Calculated properties

compound  space group  theory  result  measured
MgZrCo2  P4/mmm  r2SCAN  bare intraband plasma frequency ħω_p 3.69 eV; minimum unscreened plasma energy over polarizations 2.69 eV; lowest bulk plasmon energy 13.91 eV; percentage of solar radiation absorbed by an opaque slab 46 %; VLT (10 nm film) 19 %; spectral width of the hyperbolic regime 0.16 eV  -
Sr2NdCu2GaO7  Ima2  r2SCAN  bulk modulus K 126 GPa  -
Pd2Se  C2/c  r2SCAN  stiffness coefficient c11 172 GPa; stiffness coefficient c12 107 GPa; stiffness coefficient c13 126 GPa; stiffness coefficient c22 165 GPa; stiffness coefficient c23 109 GPa; stiffness coefficient c33 197 GPa  -
Hf2Cd  I4/mmm  r2SCAN  real part of the dielectric function at 633 nm -0.51; imaginary dielectric function ε2(633 nm) 26  -
Zr6AlSn  P-6m2  r2SCAN  ΔEf -0.3 eV per atom  -
Sc4Ru7Ge6  Im-3m  r2SCAN  magnitude of CQ(Ge) 4.60 MHz; Ge NQR frequency ν_NQR (highest line) 0.766 MHz  -
MnGa  I4/mmm  r2SCAN  V/N 16 Å^3/atom  -
CdI2-type GeI2  P-3m1  r2SCAN+rVV10  ΔE(VB1–VB2) 0.88 eV  -
BiCdInS4  Imma  r2SCAN+rVV10  energy above the ground-state hull 39 meV per atom; atomisation energy per atom 3.34 eV per atom; D_calc 5.40 g/cc; DFT+SOC formation energy -0.594 eV per atom  -
Cu2ZnIn  P4/mmm  r2SCAN  ΔEf 0.0 eV per atom  -
Ba2Ag4Ga3Sn  P-4m2  r2SCAN  computed band gap in the presence of spin-orbit coupling 0.00 eV  -
C6H16Cl4MnN2  P21/m  r2SCAN+rVV10  average partial charge on nitrogen by Bader partitioning -1.08 e; average partial charge on hydrogen by Bader partitioning 0.15 e; average partial charge on manganese by Bader partitioning 1.36 e; average partial charge on carbon by Bader partitioning 0.24 e; average partial charge on chlorine by Bader partitioning -0.75 e  -
Na2TlGdI6  C2  r2SCAN+rVV10  DOS effective mass md* of the conduction band 28 m_0; Nc at room temperature 3.7e+21 cm⁻³; gap to the next-higher conduction band in the same spin channel 0.03 eV; absolute energy difference between the majority- and minority-spin conduction band edges 0.82 eV; hole effective mass mp* 1.4 m_0; DOS effective mass m*_DOS (holes) 1.5 m_0  -
GaBi3  Pm-3m  r2SCAN+rVV10  bulk modulus K 53 GPa  -
hilgardite-type Ba2B5O9Cl  -  r2SCAN + spin-orbit coupling  r2SCAN Eg w/ SOC 5.86 eV  optical gap = 6.56 eV (powder, 300 K, UV-vis-NIR diffuse reflectance)
C6H5AgN2O2S  P21/c  HSE06  computed direct band gap 3.59 eV; computed band gap in the presence of spin-orbit coupling 3.52 eV  -
Mg2Au4Al3  Cmce  r2SCAN  dNN(Au–Al) 2.53 Å; dNN(Mg–Au) 2.84 Å  -
Zr2TiFe4As4  Pm  r2SCAN  D(EF) 0.37 per eV per atom  -
Ag5F2  C2/m  r2SCAN  n(Ag 4d) per atom summed over filled states 9.9; normalized first moment of the occupied Ag 4d projected density of states about EF -4.00 eV; n(F 2p) per atom summed over filled states 5.7; normalized first moment of the occupied F 2p projected density of states about EF -4.50 eV  -
Pt2B  P63/mmc  r2SCAN  EFG Vzz (B) -0.26 ×10²¹ V/m²; η of the EFG at B 0.00; magnitude of CQ(B) 0.256 MHz; B NQR frequency ν_NQR (highest line) 0.128 MHz  -
gadolinium diiodide  P63/mmc  r2SCAN+rVV10  hole eff. mass (ab plane) 0.95 m_0; hole eff. mass (c direction) 1.4 m_0  -
SrNbO3  Imma  r2SCAN  V/N 13 Å^3/atom  SrNbO3 (Pnma): volume = 13.07 Å³/atom (diffraction)
Rh13Pt3  Amm2  r2SCAN  ρλ figure of merit along the worst transport axis 5.33 ×10⁻¹⁶ Ω m²  -
RbInICl  R3m  r2SCAN+rVV10  ΔE(VB1–VB2) 0.96 eV  -
Ti4Rh7Si6  Im-3m  r2SCAN  λ at the reflectance dip 410 nm; reflectance at the dip 48 %  -
TiMoN  P4/nmm  r2SCAN  EFG Vzz (Ti) -2.07 ×10²¹ V/m²; η of the EFG at Ti 0.00; magnitude of CQ(Ti) 12.4 MHz; Ti NQR frequency ν_NQR (highest line) 2.65 MHz; EFG Vzz (N) -0.18 ×10²¹ V/m²; η of the EFG at N 0.00  -
Ce2VO2Se2  C2/m  r2SCAN  ΔEf -2.7 eV per atom  -
Ag3SCl  P21  r2SCAN  average Bader volume per Ag atom 20.2 Å3; average Bader volume per S atom 21.2 Å3; average Bader volume per Cl atom 26.8 Å3  -
La3Ga3Si2  Cmcm  r2SCAN  average interband ε₂ between 800 and 2500 nm 31  -
OsSeS  P21/c  r2SCAN  V/N 17 Å^3/atom  -
sanguite (potassium trichlorocuprate(II))  P21/c  r2SCAN  electron effective mass 17.00 m_0  -
Ba3PtAu  C2/m  r2SCAN  real part of the dielectric function at 633 nm -1.9; imaginary dielectric function ε2(633 nm) 6.7  -